Calculated properties

In4AlP4As (R3m), +2% biaxial (11-20) strain at constant perpendicular cell length / r2SCAN / theoretical smallest direct gap: 0.628 eV
LaYMn2Al6 (Fm-3m) / MACE-MPA-0 (machine-learned potential) / shear modulus (Hill average): 54.54 GPa / Young's modulus (Hill average): 136.3 GPa / elastic constant C11: 222.8 GPa / elastic constant C12: 24.60 GPa / elastic constant C44: 35.73 GPa / Poisson's ratio (Hill average): 0.249
Ge2H12B2N2 (P2_1/c) / HSE06 / theoretical band gap: 5.10 eV
Cs2InF5 (P4/mmm) / PBEsol / bulk modulus: 21 GPa
Hf2Ta7C6 (P1) / PBEsol / volume: 12.9 Å³ per atom
La2S2Te (P-3m1) / PET-OMat-S (machine-learned potential) / volume: 30.6 Å³ per atom
CuHgInTe3 (Cm) / MACE-MPA-0 (machine-learned potential) / lowest optical phonon at the zone centre (negative if imaginary): 32.86 cm⁻¹
FePb2C6N6 (P-3) / HISS / theoretical band gap: 5.32 eV
Mn3CoSn4 (P4/mmm) / PBEsol / theoretical band gap: 0.00 eV
IrPt2NiAl4 (Cmmm) / PBEsol / volume: 13.4 Å³ per atom
Rh5Al3 (Cmmm) / MACE-MPA-0 (machine-learned potential) / formation energy: -0.75 eV per atom
NbCrTi4Si2C8 (Pm) / HSEsol / theoretical band gap: 0.00 eV
Ni3CuSn3 (Cm) / MACE-MPA-0 (machine-learned potential) / shear modulus (Hill average): 33.55 GPa / Young's modulus (Hill average): 90.06 GPa / Poisson's ratio (Hill average): 0.342 / longitudinal speed of sound in a polycrystal: 4.082 km/s / transverse speed of sound in a polycrystal: 2.000 km/s / elastic Debye temperature: 260.9 K
Ca2ZnO3 (P-3m1) / PBEsol+D3(BJ) / hole mass (harmonic mean over directions): 0.854 m_e / shear modulus (Hill average): 71.14 GPa / Young's modulus (Hill average): 183.9 GPa / elastic constant C11: 242.6 GPa / elastic constant C12: 115.7 GPa
BiInOS2 (P4/nmm) / LDA (VWN) / theoretical band gap: 0.88 eV
GaAl3As2P2 (Pm), uniaxial strain ∥ [010]: -4.5%, transverse dimensions constant / r2SCAN / mean distance to the nearest neighbour: 2.353 Å / shortest distance from Al to its first shell of neighbours: 2.335 Å / longest distance from Al to its first shell of neighbours: 2.429 Å
Cs2K2Mg4Sb3As (I4mm) / HSE06 / formation energy: -0.69 eV per atom
C6H12Se2 (P-1) / BLYP+D3 / mean electron effective mass: 2.83 electron masses
C4H6N2O4 (P-1), under an applied pressure of 1 GPa / PET-MAD-S 1.6+D3(BJ) (machine-learned potential) / volume: 8.3 Å³ per atom [experiment: C4H6N2O4 (P-1) at ambient pressure: volume 9.08 Å³/atom (150 K, diffraction)]
tetragonal CaTiO3 perovskite, uniaxial strain ∥ [110]: +1.5%, transverse dimensions constant / r2SCAN / theoretical band gap: 2.67 eV [experiment: unstrained CaTiO3 (perovskite, Pnma): band gap 3.5 eV (approximate)]
Sn3ZnTe4 (R-3m) / PBEsol / theoretical band gap: 0.00 eV
Fe2Te3 (R-3) / r2SCAN / net magnetic moment: 0.93 μB per atom
B3N2P (Fmm2), under an applied pressure of 1 GPa / HSE06+D3(BJ) / theoretical smallest direct gap: 1.397 eV / median energy of the optical transitions: 6.125 eV
trirutile Ta2VO6 / r²SCAN+SOC (remark: not the ground state) / net magnetic moment: 0.33 μB per atom